Calculated properties

BaAg2SnS4 [I222, No. 23] | optB88-vdW | volume 25.4 Å³ per atom [experiment: volume = 24.78 Å³/atom (diffraction)]
Na3Sn2ClF6 [R-3c, No. 167] | B3LYP | volume 18.6 Å³ per atom
spinel trinickel tetrasulfide | r2SCAN+D4 | volume 14.7 Å³ per atom [experiment: volume = 16.05 Å³/atom (diffraction)]
hausmannite (trimanganese tetroxide) | HSE | volume 11.2 Å³ per atom [experiment: volume = 11.25 Å³/atom (295 K, diffraction)]
KIn(TeO3)2 [Pnma, No. 62] | r2SCAN+D4 | volume 15.9 Å³ per atom [experiment: volume = 16.01 Å³/atom (298 K, diffraction)]
fluorite-type AuGa2 | DFT-LDA | volume 18.2 Å³ per atom [experiment: volume = 18.57 Å³/atom (diffraction)]
KAsSe2 [Cc, No. 9] | optB88-vdW | volume 30.8 Å³ per atom [experiment: KAsSe2 (P1): volume = 30.79 Å³/atom (diffraction)]
Na2WO4 [Fd-3m] | PET-OMATPES (a learned potential that was trained on r2SCAN), at its own relaxed structure and not DFT's | volume 13.4 Å³ per atom [experiment: volume = 13.59 Å³/atom (298 K, diffraction)]
RbTbSe2 [R-3m, No. 166] | GGA-PBEsol | volume 29.8 Å³ per atom [experiment: volume = 30.37 Å³/atom (153 K, diffraction)]
Pb5S2I6 [C2/m, No. 12] | rev-vdW-DF2 | volume 36.0 Å³ per atom [experiment: volume = 35.26 Å³/atom (diffraction)]
PbCuAsS3 [Pmn21] | PBE0 | volume 23.5 Å³ per atom [experiment: volume = 22.44 Å³/atom (diffraction)]
As2O5 [P212121] | DFT-LDA | volume 11.9 Å³ per atom [experiment: volume = 12.07 Å³/atom (diffraction)]
rock-salt barium telluride [Fm-3m, No. 225] | rev-vdW-DF2 | volume 42.8 Å³ per atom [experiment: volume = 42.62 Å³/atom (diffraction)]
rutile stannic oxide | vdW-DF2 | volume 13.2 Å³ per atom [experiment: volume = 11.92 Å³/atom (diffraction)]
magnetite (Fe3O4) [Fd-3m] | B3LYP | volume 10.9 Å³ per atom [experiment: volume = 10.57 Å³/atom (293 K, diffraction)]
Sm4GaSbS9 [Aea2, No. 41] | r2SCAN0 | volume 22.9 Å³ per atom [experiment: volume = 22.52 Å³/atom (293 K, diffraction)]
Tm2ZnS4 [Pnma, No. 62] | OFR2 | volume 22.6 Å³ per atom [experiment: volume = 23.21 Å³/atom (diffraction)]
chalcopyrite cadmium silicon phosphide | DFT-LDA | volume 20.4 Å³ per atom
BaH2 (barium hydride) [Pnma, No. 62] | r2SCAN0 | volume 18.5 Å³ per atom [experiment: volume = 18.54 Å³/atom (diffraction)]
monoclinic tungsten violet oxide | DFT-LDA | volume 12.9 Å³ per atom [experiment: volume = 13.13 Å³/atom (diffraction)]
Ni2NbAl [Fm-3m, No. 225] | PET-OMATPES (a learned potential that was trained on r2SCAN), at its own relaxed structure and not DFT's | volume 13.2 Å³ per atom
LaCu2 [P6/mmm, No. 191] | PET-OMat (a learned potential that was trained on PBE), at its own relaxed structure and not DFT's | volume 20.7 Å³ per atom [experiment: volume = 20.76 Å³/atom (diffraction)]
K2ReH9 (potassium nonahydridorhenate(VII)) [P-62m, No. 189] | r²SCAN | volume 12.1 Å³ per atom [experiment: volume = 12.30 Å³/atom (diffraction)]
Na3Si17 [Fd-3m, No. 227] | rev-vdW-DF2 | volume 20.1 Å³ per atom
nantokite (cuprous chloride) | B3LYP | volume 21.3 Å³ per atom [experiment: volume = 19.90 Å³/atom (diffraction)]
La10OSe14 [I4_1/acd, No. 142] | B3LYP | volume 28.3 Å³ per atom [experiment: volume = 26.52 Å³/atom (153 K, diffraction)]
AlB2-type yttrium disilicide | DFT-LDA | volume 18.1 Å³ per atom [experiment: volume = 17.53 Å³/atom (diffraction)]
cadmium tin phosphide chalcopyrite | r2SCAN0 | volume 25.1 Å³ per atom
MoSi2-type Hf2Cu | DFT-LDA | volume 17.5 Å³ per atom [experiment: volume = 18.64 Å³/atom (diffraction)]
hydroxyl topaz (Al2SiO4(OH)2) [Pnma, No. 62] | B3LYP | volume 8.3 Å³ per atom
Zn3P2S8 [P-4n2, No. 118] | GGA-PBEsol | volume 20.7 Å³ per atom [experiment: volume = 21.31 Å³/atom (diffraction)]
hcp rhenium [P6_3/mmc, No. 194] | vdW-DF2 | volume 15.9 Å³ per atom [experiment: volume = 14.71 Å³/atom (diffraction)]